Simulation summary

[MACE-MPA-0 (machine-learned potential)] Sc2BiO4Br [P4/mmm]: volume = 19 Å³ per atom
[DFT-r2SCAN] BaCaTi2O6 [Fm-3m], +1.5% biaxial strain in the (111) plane: volume = 12 Å³ per atom
[r2SCAN+D3(BJ)] GaAl₂BN₄ [Amm2]: volume = 13 Å³ per atom
[PET-OMAD-S (machine-learned potential)] BiSbSeTe2 [Imm2], +2.25% uniaxial strain along [100]: volume = 30 Å³ per atom
[DFT-PBE] TiZrN2 [P-6m2]: volume = 11 Å³ per atom
[DFT-PBE] CsCl-type CoFe, at 3 GPa: volume = 11 Å³ per atom; vs expt.: CoFe (Pm-3m) at ambient pressure: volume 11.66 Å³/atom (diffraction)
[DFT-PBEsol] B20 RuGe [P213], -1.5% biaxial strain in the (001) plane: volume = 14 Å³ per atom
[SevenNet-l3i5 (machine-learned potential)] In2GaYN4 [I-4]: volume = 15 Å³ per atom